When tetragonal AgFeNi$_2$ (P4/mmm) is calculated with GGA-PBEsol, the net magnetization is 0.91 μB per atom.
We ran HSE on monoclinic CdPb$_2$S$_2$Se$_2$Sn (Pm) ((100) plane strained biaxially by +1.6%, remaining dimensions unchanged) and found that its theoretical minimum direct band gap is 0.463 eV.
When trigonal ordered Pb$_2$SnS$_{0.5}$Te$_{2.5}$ (P3m1) is calculated with r²SCAN, the lowest zone-center optical phonon frequency (negative if imaginary) is -26.95 cm⁻¹.
When tetragonal CoHf$_2$N$_2$ (I4/mmm) is calculated with MACE-MPA-0 (machine-learned potential), the compression modulus is 224 GPa.
We ran GGA-PBEsol on cubic Ba$_2$NiO$_6$W (Fm$\bar{3}$m) and found that its length of lattice vector a is 8.009 Å, its volumetric mass density is 7.928 g/cm^3 and its average nearest-neighbor distance ⟨d$_{NN}$⟩ is 2.127 Å. Experiment gives it a = 8.067 Å (powder XRD).
When VRh (P4/mmm) is calculated with GGA-PBEsol, the compression modulus is 259 GPa.
We ran MACE-MPA-0+D3(BJ) (machine-learned potential) on SrCu2GeO4 (P3221) and found that its compression modulus is 75 GPa.
When cubic Fe$_2$V (Fd$\bar{3}$m) is calculated with GGA-PBEsol (remark: doubtful), the formation energy from the elements is -0.10 eV per atom.